DFT results

Crystal; Space group; System; experiment; Functional; Remark; Result
gillespite I (FeBaSi4O10); -; -; -; r2SCAN+rVV10; -; computed Eg 2.11 eV
chalcopyrite AgGaSe2; I-42d; -; C33 = 70.7 GPa (inelastic neutron scattering), C44 = 21.2 GPa (inelastic neutron scattering), C66 = 24.7 GPa (inelastic neutron scattering); PBE0; -; "C33 67.1 GPa; C44 25.1 GPa; C66 28.2 GPa"
barium magnesium tetrafluoride; Cmc21, orthorhombic; -; bulk modulus = 60.65 GPa (orthorhombic, 293 K, adiabatic, Hill average of single-crystal constants, ultrasonic pulse); optB88-vdW; -; bulk modulus K 60 GPa
nickel molybdenum oxide (Ni2Mo3O8); P63mc, hexagonal; -; -; r2SCAN+rVV10; -; average volume per atom 10.7 Å^3/atom
intermetallic LaRh; Cmcm, orthorhombic; -; formation enthalpy = -113 kJ/mol, or -0.584 eV/atom (298 K, high temperature calorimetry); PET-MAD (a learned potential that was trained on r2SCAN), at its own relaxed structure and not DFT's; -; E_f -0.75 eV per atom
thorium silicide (Th3Si2); P4/mbm, tetragonal; -; volume = 25.50 Å³/atom (diffraction); PET-OMATPES (a learned potential that was trained on r2SCAN), at its own relaxed structure and not DFT's; -; average volume per atom 25.7 Å^3/atom
zirconium(III) iodide; Pmmn, orthorhombic; -; ZrI3 (phase not stated): formation enthalpy = -397.48 kJ/mol (298 K); r2SCANh; -; E_f -1.18 eV per atom
CaFeSi2O6; C2/c; -; -; rev-vdW-DF2; -; spin magnetic moment of Fe 3.40 Bohr magnetons
cesium silver fluoride (Cs2AgF4); Cmce, orthorhombic; -; -; r2SCAN+D4; -; E_f -2.33 eV per atom
scheelite strontium tungsten oxide; I41/a, tetragonal; based on the r2SCAN crystal structure; -; HSE06 with spin-orbit coupling; -; computed minimum direct band gap 6.03 eV
alpha-arsenic(III) telluride; -; -; formation enthalpy = -9 kcal/mol (298 K); DFT-LDA; -; E_f -0.01 eV per atom
Ni31Si12; P321; -; volume = 11.01 Å³/atom (diffraction); revTPSS; -; average volume per atom 10.5 Å^3/atom
K2PdSe10; Pbam; -; -; optB86b-vdW; -; average volume per atom 28.6 Å^3/atom
rock-salt holmium mononitride; -; based on the r2SCAN crystal structure; HoN (Fm-3m): smallest direct gap = 1.48 eV (film, optical spectroscopy); G0W0@HSE06; 4f levels left out; computed Eg 1.22 eV
rutile stannic oxide; P42/mnm, tetragonal; -; static permittivity = 14 (cassiterite, natural mineral grains); HSE06 hybrid DFT; -; total (electronic + ionic) dielectric constant 11.0
thallium copper niobium selenide (Tl3CuNb2Se12); P21/c, monoclinic; -; -; DFT (PBEsol); -; E_f -0.44 eV per atom